{"compound": "orthorhombic AgAlSr2", "space_group": "#38", "method": "DFT (r2SCAN)", "volume per atom [Å³/atom]": 33.0}
{"compound": "monoclinic ordered In0.75Ga0.25P", "space_group": "#6", "method": "rSCAN", "remark": "doubtful: it includes the strain energy of another functional's geometry", "formation energy [eV per atom]": -0.38}
{"compound": "In3Ga2AsSb4", "space_group": "R3m", "method": "PET-MAD-S 1.6 (machine-learned potential)", "formation energy [eV per atom]": -0.25}
{"compound": "tetragonal ordered K0.5Rb0.5NaS", "space_group": "#99", "method": "PET-OMAD-S+D3(BJ) (machine-learned potential)", "formation energy [eV per atom]": -1.23}
{"compound": "In2GaAlSb4", "space_group": "I-42m", "method": "PET-MAD-S 1.6 (machine-learned potential)", "B_0 [GPa]": 45}
{"compound": "SrAg2Te2", "space_group": "P-3m1", "method": "DFT-PBEsol", "volume per atom [Å³/atom]": 28.1}
{"compound": "D022 Pt3V", "space_group": "#139", "system": "+3% biaxial strain in the (100) plane, other dimensions held", "experiment": "unstrained Pt3V (I4/mmm): saturation moment per atom = 0.025 μB (4.2 K, high-field magnetization to 150 kOe)", "method": "hybrid DFT (HSE06)", "magnetization M [μB per atom]": 0.34}
{"compound": "tetragonal CdCuGe2P4", "space_group": "#82", "method": "PET-OMat-S (machine-learned potential)", "formation energy [eV per atom]": -0.06}
{"compound": "rhombohedral F6PbPd", "space_group": "#148", "system": "-2% biaxial strain in the (0001) plane", "method": "HSE12s+SOC", "remark": "doubtful: it relaxed to a cell whose proportions differ from the given one's by over 8%", "calculated direct band gap [eV]": 3.658, "E(ε) − E(0) [meV atom⁻¹]": 0.348, "mean in-plane stress σ_∥ (positive = tensile) [GPa]": -0.133}
{"compound": "rammelsbergite (NiAs2)", "space_group": "Pnnm", "experiment": "band gap = 0.05 eV (β, rammelsbergite, marcasite type, ceramic, approximate thermal gap from 400-500 K data, sintered sample, resistivity versus temperature)", "method": "mBEEF", "calculated energy band gap [eV]": 0.00}
{"compound": "TiRh4Al3", "space_group": "I4/mmm", "method": "hybrid DFT (HSE06)", "lowest Γ-point phonon frequency excluding acoustic modes (imaginary reported as negative) [cm⁻¹]": 139.2}
{"compound": "monoclinic ordered PtTe0.75S0.25Se", "space_group": "#8", "method": "r2SCAN+D3(BJ)", "volume per atom [Å³/atom]": 22.2}